LDA run on K2TaBiO6 (space group Amm2) (remark: doubtful) finished: DOS near E_F (about ±0.2 eV) = 0.191 states/eV per atom
GFN1-xTB (tight binding) run on orthorhombic TaW2MoSe8 (space group #25) finished: lowest zone-center optical phonon frequency (negative if imaginary) = 19.14 cm-1
PET-OMat-S (machine-learned potential) run on Zn3S2Se (space group Cc), -2.4% uniaxial strain along [100] finished: E(ε) − E(0) = 3.246 meV atom⁻¹, uniaxial stress σ (positive in tension) = -2.016 GPa
PBE run on Ge4S2SeTe (space group C2/m) (remark: doubtful: the gap is so narrow that the bands may be crossed or inverted) finished: theoretical minimum vertical band gap = 0.087 eV
SevenNet-0+D3(BJ) (machine-learned potential) run on hexagonal indium monosulfide (InS) (space group #187), on the lattice of InSe (remark: without LO-TO splitting) finished: ω_max(Γ) = 279 cm-1; vs experimental value: unstrained InS (Pnnm): highest zone-centre phonon = 317.6 cm⁻¹ (single crystal, 300 K, Raman scattering)
HSEsol run on cupric chloride (CuCl2), 2D slab, +1% biaxial strain in its plane finished: total magnetic moment per atom = 0.33 μB/atom
r2SCAN+rVV10 run on Ge2SeTe, 2D slab, +1% uniaxial strain in its plane, at right angles to a shortest lattice vector finished: valence band maximum below the vacuum level = 4.34 eV
rSCAN run on WMoSe4, 2D slab, +3% biaxial strain in its plane finished: hole effective mass (harmonic mean over directions) = 2.016 m₀, E(ε) − E(0) = 24.39 meV atom⁻¹, mean in-plane 2D stress (positive = tensile) = 4.009 N/m
r2SCAN+D3(BJ) run on hexagonal WReS4 (space group #187) finished: a-axis lattice constant = 3.200 Å, cell length c = 12.16 Å, ρ = 7.674 g/cm³, avg. NN distance r_NN = 2.397 Å
PBE+D3(BJ) run on monoclinic Ga3PAsSb (space group #8) finished: theoretical minimum vertical band gap = 0.347 eV
r2SCAN run on ferroelectric orthorhombic hafnium dioxide (remark: doubtful: it includes the strain energy of another functional's geometry) finished: formation energy from the elements = -3.91 eV atom⁻¹; vs experimental value: HfO2 (hafnia): formation enthalpy = -1113 kJ/mol, or -3.8457 eV/atom (298.15 K)
WC run on hexagonal CoCu (space group #187) finished: total magnetic moment per atom = 0.84 μB/atom
PBE run on Zr2Se3S, 2D slab, -3% biaxial strain in its plane (remark: doubtful) finished: electron work function = 5.31 eV
PBEsol run on orthorhombic LiSb2 (space group #63) (remark: doubtful) finished: DOS near E_F (about ±0.2 eV) = 0.396 states/eV per atom
PET-MAD-S 1.6 (machine-learned potential) run on tetragonal Ge3Si (space group #115), -2% biaxial strain in the (100) plane finished: atomic volume = 21.5 Å³ per atom
PET-OMat-S (machine-learned potential) run on orthorhombic MnFeIrNi5 (space group #25) finished: B_0 = 173 GPa
PBE run on rhombohedral MgIn2As2 (space group #166) finished: formation energy from the elements = -0.27 eV atom⁻¹
PBE+D2 run on trigonal PdTeSe (space group #156), +3% biaxial strain in the (0001) plane, other dimensions held finished: DOS near E_F (about ±0.2 eV) = 0.446 states/eV per atom
PBE run on γ′-tetracobalt nitride finished: atomic volume = 10.4 Å³ per atom
revPBE run on hexagonal AuAg (space group #187) finished: formation energy from the elements = -0.04 eV atom⁻¹; vs experimental value: Ag0.5Au0.5 (alloy, Fm-3m): formation enthalpy = -0.95 kcal/mol, or -0.0412 eV/atom (solid solution)
vdW-DF2 run on Lu2GaScO6 (space group P-6m2), +3% uniaxial strain along [1-100] finished: conduction-band effective mass = 0.88 m₀
PBEsol run on hexagonal niobium phosphide (NbP) (space group #187) finished: Debye temperature derived from elastic moduli = 565.5 K
PBEsol run on tetragonal ScZnInC2 (space group #115) finished: atomic volume = 15.0 Å³ per atom
PBE run on Zn3InGaO6 (space group R3m), +3.6% biaxial strain in the (0001) plane finished: hole effective mass (harmonic mean over directions) = 1.034 m₀
Buckingham (force field) run on titania(B), at 2 GPa finished: lowest zone-center optical phonon frequency (negative if imaginary) = 153.3 cm-1
r2SCAN+rVV10 run on trigonal GeSn3S3Se5 (space group #156) finished: conduction-band effective mass = 0.49 m₀
LDA run on NiAs-type rhodium monotelluride finished: DOS near E_F (about ±0.2 eV) = 0.625 states/eV per atom
PBE+D3(BJ) run on GaS (space group R3m), on the lattice of GaSe finished: hole effective mass (harmonic mean over directions) = 0.558 m₀
GFN1-xTB (tight binding) run on trigonal NbMoS3Se (space group #156) finished: DOS near E_F (about ±0.2 eV) = 0.785 states/eV per atom
PET-OMat-S (machine-learned potential) run on monoclinic HfTi2N3 (space group #12), +1.5% biaxial strain in the (001) plane finished: E(ε) − E(0) = 6.697 meV atom⁻¹, ⟨σ_∥⟩ (tension positive) = 6.791 GPa
TPSS run on Pb5C4Ge (space group P3m1) finished: theoretical band gap = 0.00 eV
LDA run on tetragonal CoNiSnSi (space group #99), -0.5% biaxial strain in the (001) plane finished: atomic volume = 13.2 Å³ per atom